{"compound": "Ag1 Cu2 Ga1", "space_group": "P4/mmm", "method": "DFT (r2SCAN)", "theoretical VBM–CBM gap [eV]": 0.00}
{"compound": "B4 Fe4 Pd1 Pt1", "space_group": "P4/m", "system": "spins alternating (001) planes", "method": "PBEsol+SOC", "theoretical VBM–CBM gap [eV]": 0.00}
{"compound": "Li2GeO3", "space_group": "Imm2", "method": "SOGGA", "theoretical VBM–CBM gap [eV]": 2.86, "measured": "Li2GeO3 (Cmc21): optical gap = 6.0 eV"}
{"compound": "Ag1 Au1 La2 Si2", "space_group": "P-6m2", "method": "vdW-DF-cx", "theoretical VBM–CBM gap [eV]": 0.00}
{"compound": "C3H9Br2IS", "space_group": "C2/c", "system": "at 4 GPa", "method": "rev-vdW-DF2", "theoretical VBM–CBM gap [eV]": 2.36}
{"compound": "Al2 B2 Os1", "space_group": "P4/mbm", "system": "on the lattice of FeAl2B2", "method": "PBEsol+SOC", "theoretical VBM–CBM gap [eV]": 0.00}
{"compound": "Ag2 Nb5", "space_group": "I4/mmm", "system": "+2.4% biaxial strain in the (110) plane", "method": "DFT (r2SCAN)", "theoretical VBM–CBM gap [eV]": 0.00}
{"compound": "ZrSiS4", "space_group": "I41/amd", "system": "at 2 GPa", "method": "GW (G0W0 from PBE)", "theoretical VBM–CBM gap [eV]": 2.62}